Calculations on a tetragonal barium disilicide(110) slab (I4₁/amd, No. 141) (film 8.3 angstroms in thickness) with revPBE yield a density of states within about 0.2 eV of the Fermi energy of 0.506 states/eV per atom.
With LDA, we obtain for a nanosheet of rhombohedral BiSbTe₃ (R3m, No. 160) (1L) an ionisation energy of 5.27 eV.
Calculations on the (10-10) surface of RbFeMo2O8 (P-3m1) (9.7 Å film) with PET-OMat-S (machine-learned potential) yield a surface energy of 1.77 J/m2.
Calculations on the Fe_Se (q = 0) defect in hexagonal Fe₂Se₃O₉ (P6₃/m, No. 176) (cell size N_atoms = 28) with PBEsol (remark: not the ground state) yield a total magnetic moment per cell of 22 μB and a maximum local spin moment of 3.920 μB.
With bond-order (force field), we obtain for cubic Cd₄TeSe₃ (P4̄3m, No. 215) an isotropic shear modulus μ (Hill approximation) of 16.28 GPa, a Hill Young's modulus EH of 43.21 GPa, a highest zone-center phonon frequency of the computed cell of 223.2 1/cm, a mixing energy relative to CdTe and CdSe in the F4̄3m structure of 4.681 meV/atom, a Poisson's ratio (Hill) of 0.328 and an isotropic aggregate VP of 3.305 km s⁻¹.
Calculations on 3R-molybdenum ditelluride with rev-vdW-DF2 yield a computed E_gap of 0.73 eV. In the lab, MoTe2 (2H, P63/mmc) shows a band gap of 0.88 eV (300 K, infrared measurement at ambient conditions).
With r²SCAN+rVV10, we obtain for the Se_S (q = 0) defect (site 2 of 3) in monoclinic Sn₂PtS₃Se₃ (Cm, No. 8) (cell size N_atoms = 36) an average outward movement of the atoms coordinating the defect site of 0.023 angstrom and a greatest distance moved by any host atom of 0.025 angstrom.
Calculations on the P_Se defect in rhombohedral BiSbSeTe₂ (R3m, No. 160) (site fraction 1/7) with PET-OMAD-S (machine-learned potential) (remark: doubtful: it includes the strain energy of another functional's geometry) yield a substitutional energy of 1.15 eV.
Calculations on Ge substituting for Ga in zinc-blende GaN (F-43m) (1 in 16) with optB88-vdW (remark: doubtful: it includes the strain energy of another functional's geometry) yield a substitutional energy of 2.23 eV.
Calculations on the Bi_S defect (site 1 of 4) in trigonal ZrSn₃S₄Se₄ (P3m1, No. 156) (site fraction 1/12) with LDA yield a computed energy gap between occupied and unoccupied states of 0.000 eV.
With PBE, we obtain for a rhombohedral ZrSiC₂(112̄0) slab (R3m, No. 160) (film 4.9 angstroms in thickness) an E_vac − EF of 3.23 eV.
Calculations on a rhombohedral ZnAl₃C₃(112̄0) slab (R3m, No. 160) (film 5.1 angstroms in thickness) with r2SCAN yield an E_vac − EF of 4.20 eV.
Calculations on cubic CsK₃Na₄Se₄ (P4̄3m, No. 215) with r2SCAN yield an average high-frequency dielectric constant of 3.398.
Calculations on a nanosheet of monoclinic HfZrS₄ (C2/m, No. 12) (1L) with PBE yield an ionisation energy of 6.37 eV.
With PBEsol, we obtain for the (11-20) surface of CuTiO2 (R-3m) (7.3 Å film) a mean nearest-neighbour distance of 1.881 angstrom, an extent of the slab's atomic coordinates along the surface normal of 5.735 angstrom and a shortest interatomic distance d_min of 1.817 angstrom.
Calculations on the Al_P (q = 0) defect in monoclinic In₂AlPAs₂ (Cm, No. 8) (cell size N_atoms = 36) with PBE (remark: doubtful) yield a total magnetic moment per cell of 0.245 μB and a maximum local spin moment of 0.017 μB.